DFT results

InB2Sb3 (P3m1) | PET-OMat-S (machine-learned potential) | formation enthalpy: 0.4 eV per atom
cubic perovskite barium titanate, +1.6% equibiaxial strain in (001), other strain components zero | LDA | strain energy per atom: 8.195 meV per atom | mean in-plane stress σ_∥ (positive = tensile): 6.796 GPa
In6Se7 (P2_1/m), under biaxial strain of -2.25% in the (100) plane | PBE | calculated VBM–CBM gap: 0.0 eV; vs measured: unstrained In6Se7 (P21/m): band gap 0.52 eV (thermal activation of intrinsic conductivity)
NiAs-type chromium monotelluride (P6_3/mmc), -1% uniaxial deformation along [11-20] | SCAN | calculated VBM–CBM gap: 0.0 eV; vs measured: unstrained CrTe (B8_1 (NiAs type), P63/mmc): band gap 0 eV (metallic, no gap)
TiNbO4 (P21) | PBE (remark: doubtful: it includes the strain energy of another functional's geometry) | formation enthalpy: -2.9 eV per atom
Ge3Si2C (P3m1), under biaxial strain of -1% in the (11-20) plane | GFN1-xTB (tight binding) | V/N: 20 Å³/atom
CuAl2-type diiron boride | PBE | crystallographic density D_x: 7.544 g/cm^3 | mean nearest-neighbour distance: 2.144 angstrom | a-axis length: 5.049 angstrom | c-axis length: 4.231 angstrom | mean Fe-site bond distance (CN = 15): 2.488 angstrom; vs measured: density 7.43 g/cm³, a = 5.109, c = 4.249 Å
half-Heusler lithium zinc arsenide | revPBE | elastic stiffness coefficient c44: 41.28 GPa | ν_H: 0.200 | longitudinal wave velocity of the polycrystalline aggregate: 4.781 km/s | transverse sound velocity v_t of the polycrystalline aggregate: 2.927 km/s | Θ_D (elastic): 365.3 K
Cs2PbSnI6 (Pmc21) | LDA | V/N: 41 Å³/atom
barium tetrafluorostannate (BaSnF4) (P2_1) | PBE | formation enthalpy: -3.1 eV per atom
PtTl2 (I4/mcm) | PBE (remark: doubtful) | average DOS within approximately ±0.2 eV of the Fermi level: 0.367 states/eV per atom
cinnabar CdTe (P3121), on the lattice of HgTe | GLLB-SC | calculated VBM–CBM gap: 0.7 eV; vs measured: unstrained CdTe (cubic, F-43m): band gap 1.44 eV (direct)
YSc4InN6 (Amm2) | r²SCAN | calculated VBM–CBM gap: 1.4 eV
Ag4AuNiSn2 (P-4m2) | PET-OMat-S (machine-learned potential) | K_0: 83 GPa
ordered AlIn0.5Ga0.5Se3 (R3) | MACE-MPA-0 (machine-learned potential) | formation enthalpy: -0.6 eV per atom
InAlSb2 (P3m1), +2.4% biaxial strain in the (0001) plane, other dimensions held | PBE | strain energy per atom: 11.65 meV per atom | mean in-plane stress σ_∥ (positive = tensile): 2.183 GPa
HfW5CN5 (P3m1) | MACE-MPA-0 (machine-learned potential) | formation enthalpy: -0.3 eV per atom
germanium difluoride (GeF2) (P2_12_12_1), under biaxial strain of +1% in the (100) plane | PBE | electron band mass: 1.17 m0
Mg5Zn2O7 (C2/m) | HSEsol | calculated minimum vertical band gap: 5.332 eV
Ni3CoN (R3m) | revTPSS | average DOS within approximately ±0.2 eV of the Fermi level: 1.172 states/eV per atom | DOS spin polarization near E_F: -26.92 % | maximum atom-resolved spin moment: 0.911 μ_B
Co3NiSi8 (Pm-3m), +2.4% uniaxial deformation along [001] | WC | average DOS within approximately ±0.4 eV of the Fermi level: 0.307 states/eV per atom
tungsten digermanide (WGe2) (I4/mmm) | LDA (VWN) | average DOS within approximately ±0.2 eV of the Fermi level: 0.288 states/eV per atom | average Fermi velocity: 4.694 10⁵ m/s
sodium ferrite (NaFeO2) (R-3m), -0.8% uniaxial deformation along [0001] | LDA | calculated VBM–CBM gap: 0.0 eV
MgAl2ZrO6 (R32), at 1.5 GPa | PBE | V/N: 10 Å³/atom
orthorhombic barium orthosilicate, at 6 GPa | HSE06@PBE | calculated minimum vertical band gap: 6.844 eV
LiCdAuSn (F-43m) | PBEsol | V/N: 19 Å³/atom
ordered SnS1.75Se0.25 (R3m) | PET-MAD-S 1.6 (machine-learned potential) | elastic stiffness coefficient c44: 25.17 GPa
Sn2PbSi5 (Pm) | PET-OMat-S (machine-learned potential) | formation enthalpy: 0.2 eV per atom
HfV2O6 (P-3m1) | PBE | net magnetic moment μ: 0.2 μB/atom
silver aluminum telluride (AgAlTe2) (P3m1) | SevenNet-0 (machine-learned potential) | elastic stiffness coefficient c44: 6.66 GPa | ν_H: 0.411 | longitudinal wave velocity of the polycrystalline aggregate: 3.095 km/s | transverse sound velocity v_t of the polycrystalline aggregate: 1.203 km/s | Θ_D (elastic): 127.8 K
TiCoNiSi6 (P3m1), +2% uniaxial deformation along [11-20] | LDA (VWN) | average DOS within approximately ±0.2 eV of the Fermi level: 0.274 states/eV per atom
dibarium nitride (Ba2N) (R-3m) | LDA | average DOS within approximately ±0.2 eV of the Fermi level: 0.664 states/eV per atom | average Fermi velocity: 3.023 10⁵ m/s